DFT results

At the HSE06 level, rhombohedral Cr3GaTe8Zn2 [R-3m] shows a calculated smallest direct gap of 0.09 eV.

At the HSE06 level, rhombohedral BiBr6CsIn2 [R3] shows a calculated smallest direct gap of 2.31 eV, a calculated Eg (with SOC) of 1.35 eV and a calculated smallest direct gap including spin–orbit coupling (SOC) of 1.48 eV.

According to HSE06, TlCuScF6 [C2] has a calculated smallest direct gap of 4.33 eV and a calculated Eg (with SOC) of 4.24 eV.

According to HSE06, TaSeCl [P21/m] has a calculated smallest direct gap of 0.39 eV, a calculated Eg (with SOC) of 0.19 eV and a calculated smallest direct gap including spin–orbit coupling (SOC) of 0.32 eV.

At the HSE06 level, tetragonal Al2O6W [P42/mnm] shows a calculated smallest direct gap of 3.05 eV, a calculated Eg (with SOC) of 3.04 eV and a calculated smallest direct gap including spin–orbit coupling (SOC) of 3.04 eV.

According to HSE06, inverse spinel Ga2NiO4 [Imma] has a calculated smallest direct gap of 3.71 eV. Measurements on Ga2NiO4 (alloy, Fd-3m) find a band gap of 3.8 eV (film, spectroscopic ellipsometry).

According to HSE06, hexagonal BaHfO9Si3 [P-6c2] has a calculated smallest direct gap of 6.67 eV, a calculated Eg (with SOC) of 6.48 eV and a calculated smallest direct gap including spin–orbit coupling (SOC) of 6.67 eV.

According to HSE06, tetragonal O4SbY [I41/a] has a calculated smallest direct gap of 4.43 eV, a calculated Eg (with SOC) of 4.43 eV and a calculated smallest direct gap including spin–orbit coupling (SOC) of 4.43 eV.

At the HSE06 level, monoclinic O5Sb2Tl4 [Cm] shows a calculated smallest direct gap of 2.89 eV, a calculated Eg (with SOC) of 2.29 eV and a calculated smallest direct gap including spin–orbit coupling (SOC) of 2.75 eV.

According to r2SCAN+U, rhombohedral Cr2NiO6Ti [R3] has a calculated smallest direct gap of 2.63 eV.

According to r2SCAN+U, monoclinic CrMg2O6Ta [P21/m] has a calculated smallest direct gap of 2.54 eV and a calculated Eg (with SOC) of 2.52 eV.

According to HSE06, tetragonal MnO6Pb2Re [I4mm] has a calculated smallest direct gap of 1.96 eV.

At the HSE06 level, monoclinic B2Ca2MgO6 [C2/m] shows a calculated smallest direct gap of 6.30 eV and a calculated Eg (with SOC) of 6.26 eV.

According to r2SCAN+rVV10, monoclinic AuS3Sb [P21/c] has a calculated smallest direct gap of 0.94 eV and a calculated Eg (with SOC) of 0.91 eV.

According to HSE06, triclinic C12H22O4Pb [P-1] has a calculated smallest direct gap of 5.75 eV, a calculated Eg (with SOC) of 5.26 eV and a calculated smallest direct gap including spin–orbit coupling (SOC) of 5.32 eV.

According to HSE06, Ba5Nb4O15 [P-3m1] has a calculated smallest direct gap of 4.18 eV and a calculated Eg (with SOC) of 4.14 eV. In the lab, it shows a smallest direct gap of 3.9 eV (powder, diffuse reflectance) and a band gap of 3.59 eV (powder, UV-vis diffuse reflectance).

At the HSE06 level, monoclinic Li3MnO6Sb [C2] shows a calculated smallest direct gap of 4.32 eV and a calculated Eg (with SOC) of 4.21 eV.

At the HSE06 level, SrCo2F6 [P-31m] shows a calculated smallest direct gap of 5.08 eV.

According to r2SCAN+rVV10, monoclinic BiCaCuSe3 [P21/m] has a calculated smallest direct gap of 1.14 eV and a calculated Eg (with SOC) of 0.43 eV.

According to r2SCAN+rVV10, C13H16N2O3 [P-1] has a calculated smallest direct gap of 3.30 eV.

At the r2SCAN+rVV10 level, Cs2Sm2USe6 [C2/m] (remark: 4f levels left out) shows a calculated smallest direct gap of 0.82 eV and a calculated Eg (with SOC) of 0.75 eV.

According to HSE06, ErTaO4 [P2/c] (remark: 4f levels left out) has a calculated smallest direct gap of 6.13 eV, a calculated Eg (with SOC) of 5.65 eV and a calculated smallest direct gap including spin–orbit coupling (SOC) of 6.05 eV.

According to r²SCAN, orthorhombic Be2F6RbTl [Imma] has a calculated smallest direct gap of 4.86 eV and a calculated Eg (with SOC) of 4.57 eV.

At the HSE06 level, K3Ca2PtO6 [C2/m] shows a calculated smallest direct gap of 1.04 eV.